Computed values

At the AM05 level, a substitutional calcium impurity at the sodium site in CrLi2NaO4 [#121] (1 in 4) shows a calculated largest energy gap near the Fermi level of 2.458 eV and a calculated HOMO-LUMO gap of 0.000 eV. According to HSE06 hybrid DFT, In4Ga3As7 [P1] has a calculated largest energy gap near the Fermi level of 0.605 eV and a calculated HOMO-LUMO gap of 0.605 eV. When ZrSiO4 (I41/amd) is measured, the band gap is 6.5 eV (body-centred tetragonal, approximate). According to MS0, zircon (ZrSiO4) has a calculated largest energy gap near the Fermi level of 5.314 eV and a calculated HOMO-LUMO gap of 5.314 eV. At the DFT (PBEsol) level, a neutral tantalum vacancy defect in VTaO5 [#26] (28-atom cell) shows a calculated largest energy gap near the Fermi level of 0.279 eV and a calculated HOMO-LUMO gap of 0.140 eV. According to HSE06 hybrid DFT, Al2Ga5As6Sb [#8] has a calculated largest energy gap near the Fermi level of 0.604 eV and a calculated HOMO-LUMO gap of 0.604 eV. At the HSE06 hybrid DFT level, a substitutional bromine impurity at the fluorine site (next to 2 Cu) in HgCuF5 [#2] (1 in 20) (remark: doubtful) shows a calculated largest energy gap near the Fermi level of 1.981 eV. According to PBEsol+D3(BJ), Sn2Zn3MgSO7 [#8] (middle pair) has a calculated largest energy gap near the Fermi level of 1.346 eV and a calculated HOMO-LUMO gap of 1.346 eV. According to HSE06 hybrid DFT, S substituting for O (site 2 of 10) in TaNb3O10 [P1] (1 in 20) has a calculated largest energy gap near the Fermi level of 2.384 eV and a calculated HOMO-LUMO gap of 2.384 eV. At the B3LYP level, a substitutional tin impurity at the antimony site in Nb3Sb2Te5 [#217] (1 in 8) shows a calculated largest energy gap near the Fermi level of 0.963 eV, a calculated HOMO-LUMO gap of 0.000 eV, a total magnetization of the cell of 1 μ_B and a largest atomic spin magnetic moment of 0.188 μ_B. According to LDA+U, a neutral oxygen vacancy defect in MnHgO3 [#148] (40-atom cell) has a calculated largest energy gap near the Fermi level of 0.667 eV and a calculated HOMO-LUMO gap of 0.667 eV. In the lab, undoped CuInTe2 (chalcopyrite, I-42d) shows a band gap of 0.95 eV (298 K). At the DD-RSH-CAM level, Mn substituting for In in CuInTe2 [I-42d] (25% Mn) (remark: doubtful: the moment doesn't fit the electron count, so bands are partly filled on this k-mesh) shows a calculated largest energy gap near the Fermi level of 0.851 eV, a calculated HOMO-LUMO gap of 0.000 eV, a total magnetization of the cell of 4.75 μ_B and a largest atomic spin magnetic moment of 4.686 μ_B. According to DD-RSH-CAM, a substitutional selenium impurity at the chlorine site in CsICl6 [#166] (1 in 24) (remark: doubtful) has a calculated largest energy gap near the Fermi level of 2.451 eV. According to PBEsol+D3(BJ), Ba2P7I [#11] has a calculated largest energy gap near the Fermi level of 1.751 eV and a calculated HOMO-LUMO gap of 1.751 eV. According to r2SCAN meta-GGA, a substitutional indium impurity at the aluminum site in AlSc2YO6 [#146] (1 in 4) has a calculated largest energy gap near the Fermi level of 4.963 eV and a calculated HOMO-LUMO gap of 4.963 eV. According to r2SCAN+D3(BJ), BaSn2O3 [Pnna] has a calculated largest energy gap near the Fermi level of 1.101 eV and a calculated HOMO-LUMO gap of 1.101 eV. According to r2SCAN meta-GGA, a substitutional bismuth impurity at the titanium site in TiAg4Te4 [#121] (1 in 4) has a calculated largest energy gap near the Fermi level of 1.147 eV and a calculated HOMO-LUMO gap of 0.000 eV. In experiments on undoped GaCd2AgS4 (Pmn21), the band gap is 2.28 eV (single crystal, 297 K, optical absorption edge). At the MVS level, a substitutional aluminum impurity at the gallium site in GaCd2AgS4 [#31] (1 in 4) shows a calculated largest energy gap near the Fermi level of 2.252 eV and a calculated HOMO-LUMO gap of 2.252 eV. In experiments on GeBi2Te4 (R-3m), the band gap is 0.18 eV. At the DD-r2SCANH level, GeBi2Te4 [R-3m] shows a calculated largest energy gap near the Fermi level of 0.930 eV and a calculated HOMO-LUMO gap of 0.930 eV. At the HSE06 hybrid DFT level, Ba substituting for Cs in CsPbAs [Cm] (1 in 12) shows a calculated largest energy gap near the Fermi level of 0.833 eV and a calculated HOMO-LUMO gap of 0.000 eV. When undoped CdCu2SiS4 (wurtz-stannite, Pmn21) is measured, the band gap is 2.45 eV (300 K, indirect). At the TASK level, a substitutional tin impurity at the sulfur site (site 2 of 3) in CdCu2SiS4 [#31] (1 in 16) shows a calculated largest energy gap near the Fermi level of 0.880 eV and a calculated HOMO-LUMO gap of 0.575 eV. Experimentally, undoped CuScO2 (3-layer polytype, R-3m) has an optical gap of 3.88 eV (powder, UV-vis absorption spectra). According to AK13, a substitutional germanium impurity at the oxygen site in delafossite CuScO2 [#166] (1 in 14) has a calculated largest energy gap near the Fermi level of 1.326 eV and a calculated HOMO-LUMO gap of 0.019 eV. At the r2SCAN meta-GGA level, a substitutional selenium impurity at the antimony site in CdSr2AsSb [#36] (1 in 6) shows a calculated largest energy gap near the Fermi level of 0.788 eV and a calculated HOMO-LUMO gap of 0.000 eV. At the r2SCAN meta-GGA level, a neutral F vacancy in CsVF3 [Pm-3m] (40-atom cell) shows a calculated largest energy gap near the Fermi level of 1.077 eV and a calculated HOMO-LUMO gap of 1.077 eV. According to DFT-LDA, a neutral thallium vacancy defect (6-fold site) in Tl5Se2I [#140] (32-atom cell) has a calculated largest energy gap near the Fermi level of 0.610 eV and a calculated HOMO-LUMO gap of 0.000 eV.